First-principles data

[hybrid DFT (HSE06)] tetragonal TlSr2Nb3O10 (P4/mmm): calculated minimum direct energy gap = 3.29 eV, calculated SOC-corrected band gap = 2.78 eV, calculated lowest direct bandgap including spin-orbit interaction = 3.28 eV
[hybrid DFT (HSE06)] rhombohedral AuCrTe2 (R-3m): calculated minimum direct energy gap = 1.34 eV
[hybrid DFT (HSE06)] triclinic BiNiCrO5 (P-1): calculated minimum direct energy gap = 2.08 eV, calculated SOC-corrected band gap = 1.98 eV
[hybrid DFT (HSE06)] cubic Cu3MgMn4O12 (Im-3): calculated minimum direct energy gap = 2.11 eV
[hybrid DFT (HSE06)] orthorhombic ordered Rb0.4Li0.6Cl (Immm): calculated minimum direct energy gap = 6.09 eV, calculated SOC-corrected band gap = 6.05 eV
[hybrid DFT (HSE06)] LiMnUSe4 (Imma): calculated minimum direct energy gap = 0.47 eV
[hybrid DFT (HSE06)] triclinic Rb2SnTe3 (P-1): calculated minimum direct energy gap = 2.00 eV, calculated SOC-corrected band gap = 1.61 eV, calculated lowest direct bandgap including spin-orbit interaction = 1.91 eV
[hybrid DFT (HSE06)] triclinic C12H20N2O5 (P-1): calculated minimum direct energy gap = 2.39 eV, calculated SOC-corrected band gap = 2.36 eV
[hybrid DFT (HSE06)] monoclinic Fe5O2F8 (P21/c): calculated minimum direct energy gap = 2.78 eV
[hybrid DFT (HSE06)] trigonal La2CF2 (P-3m1): calculated minimum direct energy gap = 1.57 eV, calculated SOC-corrected band gap = 1.53 eV
[hybrid DFT (HSE06)] monoclinic La3Ga5NbO14 (C2): calculated minimum direct energy gap = 2.23 eV
[hybrid DFT (HSE06)] double perovskite NaLa2IrO6: calculated minimum direct energy gap = 1.67 eV
[hybrid DFT (HSE06)] orthorhombic BaCuO2Cl (Cmcm): calculated minimum direct energy gap = 3.33 eV, calculated SOC-corrected band gap = 2.90 eV
[hybrid DFT (HSE06)] monoclinic Gd(HF)(BF4)2F (P21/m): calculated minimum direct energy gap = 9.47 eV
[GW (G0W0@r2SCAN)] monoclinic barium disulfide (BaS2) (C2/c): calculated minimum direct energy gap = 3.54 eV, quasiparticle weight at the valence band maximum = 0.77, quasiparticle weight at the conduction band minimum = 0.78, calculated SOC-corrected band gap = 3.51 eV, calculated lowest direct bandgap including spin-orbit interaction = 3.54 eV [experiment: BaS2 (C2/c): band gap = 2.7 eV (film, 295 K, optical transmission)]
[hybrid DFT (HSE06)] monoclinic Rb3TlO3 (P21/c): calculated minimum direct energy gap = 2.86 eV, calculated SOC-corrected band gap = 2.85 eV, calculated lowest direct bandgap including spin-orbit interaction = 2.87 eV